DFT results

AgNbO3 (P-62m); r2SCAN meta-GGA; volume 14 Å³/atom; vs measured: AgNbO3 (Pbcm): volume = 12.15 Å³/atom (292 K, diffraction)
Li2CuP (P63/mmc); HSEsol; volume 13 Å³/atom; vs measured: volume = 13.67 Å³/atom (150 K, diffraction)
B3 beryllium sulfide; r2SCAN meta-GGA; volume 14 Å³/atom
Ti6Ni16Ge7 (Fm-3m); r2SCAN meta-GGA; volume 12 Å³/atom
CsCrBi2Sb (Pm); r2SCAN meta-GGA; volume 38 Å³/atom
CrNb2O6 (Cmc21); r2SCAN+U; volume 12 Å³/atom
Cs2KGaAs2 (Ibam); rev-vdW-DF2; volume 35 Å³/atom
Tl2Sr(SeO4)2 (R-3m); r2SCAN meta-GGA; volume 16 Å³/atom
LaGaGe (P213); r2SCAN meta-GGA; volume 25 Å³/atom
TiZnGe (P63/mmc); r2SCAN meta-GGA; volume 15 Å³/atom
S (sulfur) (P3121); DFT (PBE); volume 35 Å³/atom; vs measured: S (Fddd): volume = 25.76 Å³/atom (298 K, diffraction)
NaMnF3 (P1); r2SCAN meta-GGA; volume 13 Å³/atom; vs measured: NaMnF3 (Pnma): volume = 12.76 Å³/atom (diffraction)
HfW2O8 (hafnium tungstate) (C2/c); r2SCANh; volume 13 Å³/atom
BaIrP (P213); r2SCAN meta-GGA; volume 23 Å³/atom
Na2Li3(N3)5 (C2/m); r2SCAN meta-GGA; volume 12 Å³/atom
Lu2CdO4 (Fd-3m); r2SCAN meta-GGA; volume 15 Å³/atom
ZrReTc (Imma); r2SCAN meta-GGA; volume 17 Å³/atom
Sr2TiReO6 (P4/m); r2SCAN+U; volume 12 Å³/atom
Rb6Pd2Pt (P-3m1); DFT (PBE); volume 45 Å³/atom
CsPO3 (cesium metaphosphate) (P21/c); r2SCAN meta-GGA; volume 19 Å³/atom
Co7Ni (Im-3m); DFT (PBE); volume 11 Å³/atom
FePtBe2 (I4/mmm); r2SCAN meta-GGA; volume 11 Å³/atom
Li4Fe2O7(O2) (P1); DFT (PBE); volume 12 Å³/atom
Co2PdPt (P4/mmm); r2SCAN meta-GGA; volume 13 Å³/atom
TlAl3Te5 (Cmcm); r2SCAN+rVV10; volume 32 Å³/atom
GaRuO4 (Cmmm); r2SCAN meta-GGA; volume 10 Å³/atom
RbClF2 (P4/mmm); r2SCAN+rVV10; volume 21 Å³/atom
Ta3C2Te2 (P-3m1); r2SCAN+rVV10; volume 17 Å³/atom
ThCrH8 (Amm2); r2SCAN meta-GGA; volume 7 Å³/atom
demicheleite-(Br) (bismuth sulfobromide); r2SCAN+rVV10; volume 27 Å³/atom; vs measured: volume = 26.00 Å³/atom (diffraction)
KMgN (P4/nmm); r2SCAN+rVV10; volume 16 Å³/atom
LaCrS3 (Pnma); DFT (PBE); volume 20 Å³/atom